Calculated properties

As3 Bi1 Ni4 [Imm2], (100) slab, 3.7 Å thick layer
functional: LDA
D(E) averaged from about 0.2 eV below to about 0.2 eV above E_F: 0.510 states/eV per atom

A15 Nb3Sn, Al_Sn, 1-in-8 replacement
functional: r²SCAN
substitutional energy: 0.02 eV

wurtzite MgTe, (11-20) slab, 13.7 Å thick layer
functional: PBE0@PBE
electron affinity: 2.64 eV

titanium vanadium oxide (Ti3VO8) [C2/m]
functional: r²SCAN
largest single-site spin moment (m_max): 0.932 Bohr magnetons

NaCl-type NaI, V_I (q = 0), in the sodium-rich limit, using a cell of 32 atoms
functional: PBEsol
energy of formation: 0.95 eV

scandium gold germanide (ScAuGe) [P6_3mc], (10-10) slab, 11.2 Å thick layer
functional: r²SCAN
workfunction: 4.86 eV

Pt1 S1 Se1, As_S in a sheet, dopant: As, 8.33%
functional: optB88-vdW
D(E) averaged from about 0.4 eV below to about 0.4 eV above E_F: 0.274 states/eV per atom

ferroelectric LiTaO3 [R3c]
functional: CHGNet 0.3.0 (machine-learned potential)
volume: 10.9 Å^3/atom
experiment: volume = 10.57 Å³/atom (293 K, diffraction)

Ba3Sr3P4O16 [C2/m]
functional: PBE
remark: doubtful: it includes the strain energy of another functional's geometry
formation energy: -2.88 eV/atom

silver indium iodide (AgInI4) [P2/m], ultrathin sheet, 2 layers thick
functional: PBE+D3(BJ)
cleavage energy: 0.25 J/m²

Ge2 S5 Sc2 [P-3m1], ultrathin sheet, 1 layer thick
functional: rev-vdW-DF2
electron affinity: 5.18 eV

Li3Ag3Sn2 intermetallic [Pmm2], biaxially strained by -1% in the ordered crystal's own (001) plane
functional: PBEsol
cell length a: 4.649 angstrom
unit-cell edge length b: 5.908 angstrom
c-axis length: 5.010 angstrom

C15 ZrV2
functional: PBE
remark: doubtful
D(E) averaged from about 0.4 eV below to about 0.4 eV above E_F: 1.829 states/eV per atom

tin silicide (SnSi11) [P-4m2], Sb_Sn, 1-in-4 replacement
functional: r²SCAN
cell length a: 3.911 angstrom
c-axis length: 16.58 angstrom
avg. dopant–NN distance (4 neighbors): 2.578 angstrom
volume change per atom: -0.193 %

AuAl intermetallic, (001) thin film, ca. 12 Å thick
functional: WC
workfunction: 4.34 eV

W2S3Se [Cm], sheet, 1 layer
functional: PBE
remark: doubtful
electron affinity: 3.89 eV

titanium tin sulfide (Ti3SnS8) [P-3m1]
functional: r2SCAN+rVV10
volume: 20.3 Å^3/atom

Fe2CoNiAl4 intermetallic [P4/mmm]
functional: r²SCAN
volume: 11.4 Å^3/atom

lead zinc oxide (PbZnO2) [P4/nmm], biaxially strained by +2% in the ordered crystal's own (001) plane
functional: LDA
calculated largest gap near E_F: 0.376 eV
calculated energy of the lowest unoccupied state relative to the highest occupied state: 0.376 eV

S3 Se1 Sn1 Ti1 [P3m1], Sb_Sn, 1-in-4 replacement
functional: LDA
remark: doubtful: it includes the strain energy of another functional's geometry
substitutional energy: 0.81 eV

ordered Ga0.5Al0.5As [P3m1], (11-20) slab, 6.0 Å thick layer
functional: PBEsol
surface energy σ: 0.71 J/m²

ordered Sn0.5Si0.5Pb [P3m1]
functional: LDA
ρ: 7.213 g/cm3
mean NN distance: 2.707 angstrom
cell length a: 4.477 angstrom
c-axis length: 7.444 angstrom
average distance from Si to its 4 nearest neighbors: 2.695 angstrom
average distance from Pb to its 4 nearest neighbors: 2.761 angstrom

aluminum indium gallium nitride (Al3InGa2N6) [P1]
functional: r²SCAN
remark: doubtful: it includes the strain energy of another functional's geometry
formation energy: -1.02 eV/atom

calcium aluminum germanide (Ca3Al2Ge2) [Immm], Ge_i (q = 0), 35-atom host supercell
functional: r²SCAN
D(E) averaged from about 0.4 eV below to about 0.4 eV above E_F: 0.266 states/eV per atom

Ge1 Si1 W1 [C2/m]
functional: r2SCAN+SOC
D(E) averaged from about 0.4 eV below to about 0.4 eV above E_F: 0.159 states/eV per atom

wurtzite GaN, (10-10) slab, 8.3 Å thick layer
functional: HSE06@PBE
calculated bandgap energy: 2.86 eV
experiment: bulk GaN (wurtzite, P63mc): band gap = 3.45 eV (298 K)

copper oxide (Cu2O) [Pn-3m]
functional: LDA
calculated bandgap energy: 0.47 eV
experiment: band gap = 2.02 eV

C1 N2 Ta2 W1 [Amm2], (010) slab, 9.2 Å thick layer
functional: PBEsol
remark: doubtful: it includes the strain energy of another functional's geometry
surface energy σ: 3.55 J/m²

lithium titanium oxide (LiTiO2) [I4_1/amd], (001) slab, 8.4 Å thick layer
functional: LDA
remark: doubtful: it includes the strain energy of another functional's geometry
surface energy σ: 1.15 J/m²

zinc-blende InAs [F-43m]
functional: RPBE
bulk modulus B_0: 44 GPa
experiment: bulk modulus = 58 GPa (cubic)

anti-rutile Ti2N, V_N (q = 0), in the nitrogen-rich limit, using a cell of 24 atoms
functional: PBEsol
remark: doubtful: it includes the strain energy of another functional's geometry
energy of formation: 4.86 eV

Cl12 Pb2 Si1 Sn1 [C2]
functional: PBE+D3(BJ)
ρ: 3.381 g/cm3
mean NN distance: 2.421 angstrom
cell length a: 13.75 angstrom
unit-cell edge length b: 11.86 angstrom
c-axis length: 6.840 angstrom
∠(a, c) of the conventional cell: 119.7 degrees